Calculated properties

Ta6Ru7 in R-3m was studied in HSE06, where its calculated band gap equals 0.00 eV.
The (001) surface plane of WCr in Imma (17.0 Å thick film) was studied in HSE06, where its calculated band gap equals 0.00 eV.
Within GGA-PBEsol, FePSe in P21/c is found to have a calculated band gap of 0.26 eV.
The (100) surface plane of LaIr2B2C in I4/mmm (9.6 Å thick film) was studied in r²SCAN, where its calculated band gap equals 0.00 eV.
The (110) surface plane of Zn3In in Cmcm (9.7 Å thick film) was studied in GGA-PBEsol, where its calculated band gap equals 0.00 eV.
As measured, GaAs (sphalerite, F-43m) has a band gap of 1.42 eV (298 K). Within HSE06, rocksalt GaAs in Fm-3m is found to have a calculated band gap of 0.00 eV.
Within HISS, the (110) surface of YScAuAg in F-43m (9.8 Å film) is found to have a calculated band gap of 0.00 eV.
Within mBEEF, the (110) surface of Mg4ZrAg5 in P4/mmm (4.5 Å film) is found to have a calculated band gap of 0.00 eV.
The (001) surface plane of LuNbO4 in C2/m (6.7 Å thick film) was studied in r²SCAN, where its calculated band gap equals 4.20 eV.
Within HSE06, La3Cr2N6 in I4/mmm is found to have a calculated band gap of 0.00 eV.
LiYI4 in P2/m was studied in HSE06+D3, where its calculated band gap equals 3.20 eV.
A 2D form of ordered ZrS0.5Se0.5Te in Pm (3 ML) was studied in LDA, where its calculated band gap equals 0.00 eV.
Within HSE06, the (110) surface plane of Rh2CoAl in Fm-3m (8.3 Å thick film) is found to have a calculated band gap of 0.00 eV.
The (010) surface plane of ScAlTa2O8 in Cmmm (10.1 Å thick film) was studied in HSEsol, where its calculated band gap equals 3.65 eV.
As measured, YNbO4 (C2/c) has an optical gap of 4.4 eV (luminescence excitation spectrum). Within HSE06, YNbO4 in P2/c is found to have a calculated band gap of 5.05 eV.
LuAlHF5 in I4mm was studied in DD-r2SCANH, where its calculated band gap equals 11.01 eV.
CeY3Rh4P4 in C2 was studied in GGA-PBEsol, where its calculated band gap equals 0.00 eV.
Within HSE06, the (100) surface plane of Na4OI2 in I4/mmm (11.6 Å thick film) is found to have a calculated band gap of 3.30 eV.
Experimentally, In0.5Al0.5P (zincblende random alloy, F-43m) has a smallest direct gap of 2.6 eV (film, low-temperature optical absorption). Within GGA-PBEsol, InAlP2 in Cm is found to have a calculated band gap of 1.43 eV.
Within HSE06, the (001) surface of MnAsSe in P21/c (8.0 Å film) is found to have a calculated band gap of 0.00 eV.
The (10-10) surface plane of Mg6Pt2Ag in P-3m1 (15.9 Å thick film) was studied in HSE12, where its calculated band gap equals 0.00 eV.
Within HISS, PbMnBr4 in P2/m is found to have a calculated band gap of 4.06 eV.
Within HSE06, the (11-20) surface plane of Ru5RhPt2 in P3m1 (4.1 Å thick film) is found to have a calculated band gap of 0.00 eV.
A 2D form of TiGeTe6 in C2/m (1 ML) was studied in rVV10, where its calculated band gap equals 0.36 eV.